Crystal	Symmetry	Method	Volume [A^3/atom]	observed
Nb3Sb	Pm-3n	PET-OMat-S (machine-learned potential)	19	volume = 18.19 Å³/atom (diffraction)
ScGaO3	Cm	PBE	12	-
CdSiNSb	P3m1, trigonal	r2SCAN	21	-
Bi4S3Se3	C2/m	PBE+D3(BJ)	27	-
ordered In₀.₅Al₀.₅P₀.₅As₀.₅	Pmn2₁, orthorhombic	SevenNet-0 (machine-learned potential)	25	-
indium gallium arsenide (InGa₂As₃)	Imm2, orthorhombic	r2SCAN	25	-
Ca₄Se₃SO₁₂	Pm, monoclinic	PBE	15	-
Al₂AsN	P-4m2, tetragonal	PBEsol	16	-
GaSbSe₂Te	R3m, rhombohedral	MACE-MPA-0+D3(BJ) (machine-learned potential)	25	-
Ga3P2As	Cmc21	PBE	22	-
AgBiS2	R-3m	PBEsol	28	AgBiS2 (P-3m1): volume = 22.79 Å³/atom (diffraction)
β-Sn	I4₁/amd, tetragonal	PBEsol	27	volume = 27.05 Å³/atom (diffraction)
Li₄Cl₃F	Pm-3m, cubic	MACE-MPA-0 (machine-learned potential)	16	-
iron nickel arsenide (Fe₃NiAs₂)	Pmn2₁, orthorhombic	PBEsol	12	-
2H-MoTe₂	P6₃/mmc, hexagonal	rev-vdW-DF2	27	volume = 24.96 Å³/atom (diffraction)
ordered In₀.₅Ga₀.₅Te	R-3m, rhombohedral	r2SCAN	28	-
ordered Sr₂.₅Ca₀.₅NbO₄	I4/mmm, tetragonal	SevenNet-l3i5 (machine-learned potential)	15	-
ordered Al₀.₅Ga₀.₅P	P-4m2, tetragonal	GFN1-xTB (tight binding)	22	-
Sn₂Sb₂SeTe₄	Cm, monoclinic	PBEsol	31	-
In2Al2SbPAs2	Pm	MACE-MPA-0 (machine-learned potential)	27	-
hafnium sulfide (Hf₂S)	P6₃/mmc, hexagonal	PET-OMat-S (machine-learned potential)	19	-
VO₂(R)	-	PBEsol	10	volume = 9.77 Å³/atom (diffraction)
luzonite-type In₀.₂₅Ga₀.₇₅P	P-43m, cubic	SCAN	21	-
CsBrF	I4/mmm, tetragonal	PBEsol	30	-
HgS	P63mc	PBE	27	HgS (F-43m): volume = 25.05 Å³/atom (diffraction)
Al₃SbAs₂	P3m1, trigonal	PBE	26	-
ordered Cd₀.₅Mg₀.₅Te	P3m1, trigonal	PET-MAD-S 1.6 (machine-learned potential)	34	-
rock salt LuN	-	PBE	13	volume = 13.53 Å³/atom (diffraction)
CSi₅	I-4m2, tetragonal	PBEsol	16	-
ordered Sn₀.₁₂₅Si₀.₁₈₇₅Ge₀.₆₈₇₅	Pm, monoclinic	GFN1-xTB (tight binding)	25	-
La-Al-Pt compound La₂AlPt₃	R-3m, rhombohedral	PBEsol	19	-
BiSbSeTe₂	Cm, monoclinic	PET-OMat-S (machine-learned potential)	35	-